First-principles data

[an optimally tuned hybrid with spin-orbit coupling] tetragonal In5AgTe8 [No. 111]: theoretical band gap = 1.08 eV [experiment: band gap = 1.11 eV (optical)]
[HSE06] orthorhombic ordered GdI0.5Cl2.5 [No. 38]: theoretical band gap = 3.35 eV
[G0W0 with spin-orbit coupling] rhombohedral thorium nitride fluoride [No. 166]: theoretical band gap = 3.80 eV [experiment: band gap = 3.0 eV (approximate experimental value)]
[HSEsol] Bi2TiO5 [Cmc21]: theoretical band gap = 3.87 eV
[HSE06] tetragonal Zr2CeGeO8 [No. 121]: theoretical band gap = 3.54 eV
[DD-RSH-CAM with spin-orbit coupling] monoclinic ZrCu2Sr2Se5 [No. 12]: theoretical band gap = 0.72 eV
[r²SCAN+rVV10] tetragonal BiSrS2F [No. 129]: theoretical band gap = 1.00 eV [experiment: band gap = 1.07 eV (tetragonal layered, powder, optical absorption)]
[HSE06] delafossite copper indium oxide [No. 166]: theoretical band gap = 1.71 eV
[DD-r²SCANH with spin-orbit coupling] rhombohedral Tl3SbS3 [No. 160]: theoretical band gap = 1.78 eV [experiment: band gap = 1.48 eV (direct)]
[DD-RSH-CAM with spin-orbit coupling] tetragonal AlZn2AgSe4 [No. 121]: theoretical band gap = 2.74 eV
[r²SCAN] In2Si2O7 [C2/m]: theoretical band gap = 3.61 eV
[r²SCAN] tetragonal Nb3As [No. 86]: theoretical band gap = 0.00 eV [experiment: band gap = 0 eV (Ti3P type, a metal, no gap)]